{"compound": "Fe3Co2PdNi6", "space_group": "Pm", "method": "EAM (force field)", "cell volume per atom [Å³/atom]": 11.5}
{"compound": "Ta8Nb2Pd", "space_group": "No. 12", "system": "uniaxial strain ε = +1.6% along [010]", "method": "r2SCAN", "length of lattice vector a [Å]": 16.54, "b-axis length [Å]": 3.370, "unit-cell parameter c [Å]": 7.282, "ρ [g/cm^3]": 14.75, "average nearest-neighbor distance [Å]": 2.838, "minimum first-shell distance around Nb [Å]": 2.843}
{"compound": "TlVF8", "space_group": "No. 38", "method": "LDA", "calculated smallest direct gap [eV]": 2.370}
{"compound": "SrMg3PbN4", "space_group": "Cm", "system": "+3% uniaxial strain along [001], other dimensions held", "method": "r2SCAN", "remark": "doubtful", "direction-averaged hole mass mh (harmonic mean) [m₀]": 1.202}
{"compound": "NdOI", "space_group": "No. 129", "method": "MACE-MPA-0+D3(BJ) (machine-learned potential)", "cell volume per atom [Å³/atom]": 24.6}
{"compound": "Sr2CaSe3", "space_group": "Cmcm", "system": "+1.12% shear strain between [001] and [010]", "method": "PBEsol", "direction-averaged hole mass mh (harmonic mean) [m₀]": 0.334, "strain energy [meV per atom]": 0.271, "shear stress component [GPa]": 0.273}
{"compound": "LaHfSbO6", "space_group": "P312", "method": "r2SCAN", "conduction-band effective mass [m₀]": 0.55}
{"compound": "HfSiO4", "space_group": "F-43m", "method": "SCAN+rVV10", "cell volume per atom [Å³/atom]": 22.6, "measured": "HfSiO4 (I41/amd): volume = 10.73 Å³/atom (diffraction)"}
{"compound": "Bi3O4I", "space_group": "No. 123", "method": "r2SCAN", "ρ [g/cm^3]": 8.782, "average nearest-neighbor distance [Å]": 2.460, "length of lattice vector a [Å]": 3.984, "unit-cell parameter c [Å]": 9.741, "average I-site bond length (20 nearest neighbors) [Å]": 3.835}
{"compound": "HfIr", "space_group": "No. 123", "system": "in the unit cell of NbIr", "method": "PBEsol", "C13 [GPa]": 276.1, "C33 [GPa]": 415.9, "C44 [GPa]": 71.03, "Poisson's ratio (Hill)": 0.401, "vL (polycrystal) [km s⁻¹]": 4.490, "transverse elastic wave velocity in the polycrystal [km s⁻¹]": 1.822}
{"compound": "Na2MnS2", "space_group": "No. 72", "method": "HISS", "remark": "not the ground state", "direction-averaged hole mass mh (harmonic mean) [m₀]": 0.863, "highest spin moment of any atom [Bohr magnetons]": 4.493}
{"compound": "HfCu5Au4", "space_group": "No. 12", "method": "AM05", "remark": "doubtful: it includes the strain energy of another functional's geometry", "heat of formation [eV/atom]": -0.14}
{"compound": "TiSn2NbSe8", "space_group": "No. 156", "system": "under biaxial strain of -3% in the (0001) plane", "method": "r2SCAN+D3(BJ)", "cell volume per atom [Å³/atom]": 23.1}
{"compound": "FeCoSe3", "space_group": "No. 36", "method": "PBEsol", "cell volume per atom [Å³/atom]": 15.4}
{"compound": "AgZn2InSe4", "space_group": "No. 6", "system": "in the unit cell of AgZn2GaSe4", "method": "HSE06", "calculated band-gap energy [eV]": 0.68}
{"compound": "rocksaline MgMoN2", "system": "uniaxial strain ε = +1% along [11-20]", "method": "HSE06", "calculated smallest direct gap [eV]": 2.366, "direction-averaged hole mass mh (harmonic mean) [m₀]": 0.408, "strain energy [meV per atom]": 1.532, "uniaxial stress (tension positive) [GPa]": 5.290}
{"compound": "anticotunnite magnesium germanide", "system": "under biaxial strain of -1.6% in the (001) plane", "method": "PBEsol", "density of electronic states g(E) within roughly 0.4 eV on either side of the Fermi level [states/eV per atom]": 0.229, "strain energy [meV per atom]": 3.682, "half-trace of the in-plane stress tensor (compression negative) [GPa]": -1.851}
{"compound": "magnesium metavanadate", "space_group": "No. 162", "method": "r2SCAN+rVV10", "cell volume per atom [Å³/atom]": 10.0, "measured": "MgV2O6 (C2/m): volume = 11.28 Å³/atom (diffraction)"}
{"compound": "MgMnO2", "space_group": "No. 11", "system": "[100]–[010] shear strain: +2.25%", "method": "mBJ", "calculated band-gap energy [eV]": 3.09}
{"compound": "PtPd15", "space_group": "No. 187", "method": "EAM (force field)", "cell volume per atom [Å³/atom]": 14.8}
{"compound": "β-indium monoselenide", "space_group": "No. 194", "method": "TASK", "calculated smallest direct gap [eV]": 1.651, "measured": "band gap = 1.34 eV (single crystal, 17 K, optical absorption edge)"}
{"compound": "Mn5In", "space_group": "Cmmm", "system": "-1% uniaxial strain along [010]", "method": "PBEsol+DMFT", "largest lasting magnetic moment of any d shell in the paramagnetic regime [Bohr magnetons]": 3.192, "largest unscreened (instantaneous) d-shell local moment [Bohr magnetons]": 3.420}
{"compound": "Y2OsPt3Si4", "space_group": "No. 115", "method": "SevenNet-l3i5 (machine-learned potential)", "remark": "without LO-TO splitting", "top zone-centre optical mode [cm⁻¹]": 408}
{"compound": "BaSrPBr", "space_group": "R3m", "method": "N12", "remark": "doubtful", "direction-averaged hole mass mh (harmonic mean) [m₀]": 1.656}
{"compound": "Ge3S2Te4", "space_group": "No. 156", "method": "vdW-DF3-opt2", "cell volume per atom [Å³/atom]": 24.7}
{"compound": "Ba2MnMoO6", "space_group": "No. 225", "system": "at a pressure of 10 GPa", "method": "r2SCAN", "density of electronic states g(E) within roughly 0.2 eV on either side of the Fermi level [states/eV per atom]": 0.238, "spin polarization P close to the Fermi level [%]": 14.89, "highest spin moment of any atom [Bohr magnetons]": 4.277, "measured": "Ba2MnMoO6 (Fm-3m): ordered moment = 3.87 μB (for Mn, in a non-collinear model, at 1.5 K, by neutron diffraction, on a powder)"}
{"compound": "Ti2CuAl", "space_group": "No. 47", "method": "TPSS", "remark": "doubtful: it includes the strain energy of another functional's geometry", "heat of formation [eV/atom]": -0.22}
{"compound": "ordered TaSnS3.5Se0.5", "space_group": "No. 156", "method": "r2SCAN+rVV10", "density of electronic states g(E) within roughly 0.4 eV on either side of the Fermi level [states/eV per atom]": 0.303, "Voigt–Reuss–Hill shear modulus [GPa]": 26.24, "VRH-averaged elastic modulus E [GPa]": 64.81, "C11 [GPa]": 149.7, "C12 [GPa]": 40.00, "C13 [GPa]": 11.29}
{"compound": "BiScCl6", "space_group": "No. 148", "method": "WC", "remark": "doubtful: it includes the strain energy of another functional's geometry", "heat of formation [eV/atom]": -1.56}
{"compound": "CaIrO3-type magnesium metagermanate", "method": "PET-OMAD-S (machine-learned potential)", "cell volume per atom [Å³/atom]": 9.2, "measured": "MgGeO3 (C2/c): volume = 10.88 Å³/atom (293 K, diffraction)"}
{"compound": "CrAg3", "space_group": "No. 139", "method": "SevenNet-l3i5 (machine-learned potential)", "heat of formation [eV/atom]": 0.24}
{"compound": "PbN3Br", "space_group": "P21/m", "method": "HSE06", "calculated band-gap energy [eV]": 3.90}